DFT results

Q: What does HSE06 hybrid DFT give for triclinic Zr8Mo4O16(AsO4)(PO4)7 (space group P1)?
A: The magnetic moment is 0.00 μB/atom.

Task: estimate the r²SCAN+rVV10, against HSE06's band edges result for N on S's site in Ag2CdSnSe2S2 (space group C2).
Answer: defect's acceptor level, above the valence-band top 0.66 eV, defect's deepest level, from the nearer band edge 0.35 eV, peak of the defect's emission 0.46 eV and defect's classical barrier to capture 0.27 eV

Task: estimate the r2SCAN meta-GGA result for tetragonal Sc2PdAg (space group P4/mmm).
Answer: bulk modulus 103 GPa

Task: estimate the vdW-DF-cx result for monoclinic LiTl3O2 (space group C2/m).
Answer: volume 19.5 Å³/atom

Q: What does r2SCAN meta-GGA give for the dilute limit of Cu doping in orthorhombic Pd2B (space group Pnnm)?
A: The heat of solution of Cu on Pd's site is 0.64 eV, the heat of solution of Cu on Pd's site at saturation is 0.66 eV, the change of volume by one atom of Cu on Pd's site is -2.1 Å³ and the binding energy of Cu on Pd's site with a vacancy is 0.27 eV.

Task: estimate the HSE06 hybrid DFT result for Ca3AlAs3 (space group Pnma).
Answer: theoretical least direct gap 1.32 eV and theoretical band gap with spin-orbit coupling 1.23 eV

Task: estimate the the study of doping limits (r²SCAN, against HSE06's band edges) result for cubic MgZn3Se4 (space group P-43m).
Answer: p-type doping limit above the valence-band top -0.14 eV and n-type doping limit below the conduction-band bottom -0.17 eV

Q: What does r2SCAN meta-GGA give for monoclinic La2GeS5 (space group P21/c)?
A: The density is 4.41 g/cm³, the energy above competing phases is -10 meV/atom and the cohesive energy is 5.08 eV/atom.
In experiments on it, the density is 4.55 g/cm³ (monoclinic, La2GeS5 type, X-ray density).

Task: estimate the r²SCAN+rVV10 result for orthorhombic Ba6AgIn3 (space group Amm2).
Answer: bulk modulus 20 GPa

Q: What does a fit to the RPA's screening (on r²SCAN's bands) give for rhombohedral Ba4Nb2WO12 (space group R-3m)?
A: The inverse range of the screening is 1.41 Å⁻¹.

Task: estimate the r2SCAN meta-GGA result for orthorhombic GaTaO4 (space group Pnc2).
Answer: theoretical band gap 3.94 eV
Experimentally, GaTaO4 (P2/c) has a band gap of 4.61 eV (powder, diffuse reflectance).

Q: What does r2SCAN meta-GGA give for monoclinic SrSn3Se4 (space group Pm)?
A: The formation energy is -0.90 eV/atom.

Q: What does r2SCAN meta-GGA give for a (0 0 1)-oriented monoclinic Ag3GeO4 surface (space group C2)?
A: The surface energy is 0.32 J/m2.

Task: estimate the r²SCAN+rVV10 result for a (1 0 0)-oriented monoclinic P surface (space group C2/m).
Answer: ionization potential 6.27 eV

Q: What does HSE06 hybrid DFT give for hexagonal Sn6SiO8 (space group P63mc)?
A: The theoretical least direct gap is 2.54 eV.

Q: What does a search for hops corrected in HSE06 (with a learned potential, which alone relaxed some or all structures) give for orthorhombic Ti3Sn2O10 (space group Cmm2)?
A: The migration barrier for O by vacancies along the easiest path, by HSE06 is 1.19 eV.